Compound; Space group; System; Functional; Remark; Result; measured
orthorhombic NiZrSi2; Cmcm; -; MS-B86bl; -; density of states N(E) averaged over approximately EF ± 0.2 eV 0.211 states/eV per atom; -
tetragonal Cu4Ti3; I4/mmm; -; PBEsol; -; "density of states N(E) averaged over approximately EF ± 0.2 eV 0.523 states/eV per atom; spin polarization around the Fermi energy 1.71 %; maximum local spin moment 0.249 μB"; ordered moment = 0.17 μB (single crystal, for Ti, 5 K, single-crystal neutron diffraction)
tetragonal Pt3Rh; P4/nmm; -; PBEsol; -; density of states N(E) averaged over approximately EF ± 0.2 eV 1.667 states/eV per atom; -
cubic indium monosulfide; F-43m; external pressure of 1.5 GPa; MS-PBEl; -; "density of states N(E) averaged over approximately EF ± 0.2 eV 0.575 states/eV per atom; mean carrier speed at the Fermi energy 4.664 10⁵ m/s; enthalpy relative to the I4/mmm phase 338.5 meV/atom"; -
orthorhombic Cu2TeS; Cmc21; using the Ag2TeS cell parameters; PBEsol; doubtful: a control may not isolate what it is meant to, or may not be quite as described; density of states N(E) averaged over approximately EF ± 0.2 eV 0.250 states/eV per atom; -
hexagonal Al3NiPt2Hf3; P-62m; -; AM05+SOC; -; density of states N(E) averaged over approximately EF ± 0.2 eV 0.302 states/eV per atom; -
tetragonal Ga4Fe2Sc; I4/mmm; external pressure of 8 GPa; SCAN+rVV10; -; "density of states N(E) averaged over approximately EF ± 0.2 eV 0.421 states/eV per atom; spin polarization around the Fermi energy -20.77 %; maximum local spin moment 2.223 μB"; -
rhombohedral GaTi2C; R3m; -; r2SCAN; -; "density of states N(E) averaged over approximately EF ± 0.2 eV 0.293 states/eV per atom; mean carrier speed at the Fermi energy 4.810 10⁵ m/s; Hill-averaged shear modulus GH 112.7 GPa; Young's modulus (Voigt–Reuss–Hill average) 269.6 GPa; C11 321.8 GPa; C12 73.87 GPa"; -
tetragonal Mn3Zr5; P4/mmm; -; r2SCAN; -; density of states N(E) averaged over approximately EF ± 0.2 eV 0.997 states/eV per atom; -
Hf2Ni3CuAl2; P3m1; at 9 GPa; r2SCAN; -; density of states N(E) averaged over approximately EF ± 0.2 eV 0.364 states/eV per atom; -
tetragonal Zn2Ir2TiScMg2; P-4m2; -; SOGGA; -; density of states N(E) averaged over approximately EF ± 0.2 eV 0.634 states/eV per atom; -
hexagonal Au4PtSr; P-6m2; using the SrPtCu4 cell parameters; HSE06; -; density of states N(E) averaged over approximately EF ± 0.2 eV 0.137 states/eV per atom; -
tetragonal Co4WTi5; P4/mmm; -; rSCAN; -; density of states N(E) averaged over approximately EF ± 0.2 eV 0.981 states/eV per atom; -
tetragonal Ni4Ta3; I4/mmm; -; LDA (VWN); -; density of states N(E) averaged over approximately EF ± 0.2 eV 0.524 states/eV per atom; -
rhombohedral GaNi2BiO6; R3; -; LDA; -; "density of states N(E) averaged over approximately EF ± 0.2 eV 0.277 states/eV per atom; spin polarization around the Fermi energy -72.60 %; maximum local spin moment 1.326 μB"; -
hexagonal CN; P-6m2; -; TPSS; -; "density of states N(E) averaged over approximately EF ± 0.2 eV 0.169 states/eV per atom; mean carrier speed at the Fermi energy 12.24 10⁵ m/s"; -
orthorhombic WV3CN2; Imm2; biaxially strained by -1.2% in the (010) plane; r2SCAN; -; "density of states N(E) averaged over approximately EF ± 0.2 eV 0.538 states/eV per atom; total energy per atom referenced to zero strain 7.307 meV/atom; average of the two in-plane principal stresses (tension taken as positive) -9.867 GPa"; -
hexagonal In3PdIrNb3; P-6; -; LDA; -; density of states N(E) averaged over approximately EF ± 0.2 eV 0.707 states/eV per atom; -
hexagonal Bi2PdZr6; P-62m; -; PBEsol; -; "density of states N(E) averaged over approximately EF ± 0.2 eV 0.698 states/eV per atom; Hill-averaged shear modulus GH 58.47 GPa; Young's modulus (Voigt–Reuss–Hill average) 150.3 GPa; C11 194.2 GPa; C12 87.89 GPa; C13 81.38 GPa"; -
Mn2Fe2Pd3; Imm2; -; PBEsol; doubtful; "density of states N(E) averaged over approximately EF ± 0.2 eV 0.956 states/eV per atom; spin polarization around the Fermi energy 8.57 %; maximum local spin moment 2.518 μB"; -
YV2Ru3; P4/mmm; at 3 GPa; LDA; -; density of states N(E) averaged over approximately EF ± 0.2 eV 0.868 states/eV per atom; -
tetragonal Pd3Y2Zn; P4/mmm; biaxially strained by +1% in the (001) plane; LDA; doubtful: the k-mesh, or the interpolation on it, may be too coarse; "density of states N(E) averaged over approximately EF ± 0.2 eV 0.484 states/eV per atom; total energy per atom referenced to zero strain 2.084 meV/atom; average of the two in-plane principal stresses (tension taken as positive) 1.826 GPa"; -
TiPt8; I4/mmm; -; LDA; -; density of states N(E) averaged over approximately EF ± 0.2 eV 0.938 states/eV per atom; -
hexagonal ZnMn3Ge2; P6/mmm; -; PBEsol; -; "density of states N(E) averaged over approximately EF ± 0.2 eV 1.009 states/eV per atom; spin polarization around the Fermi energy 7.42 %; maximum local spin moment 1.661 μB; MAE density (easy axis if positive) -1.817 MJ/m³; orbital magnetic moment μL of the most magnetic species 0.009 μB; Hill-averaged shear modulus GH 71.11 GPa"; -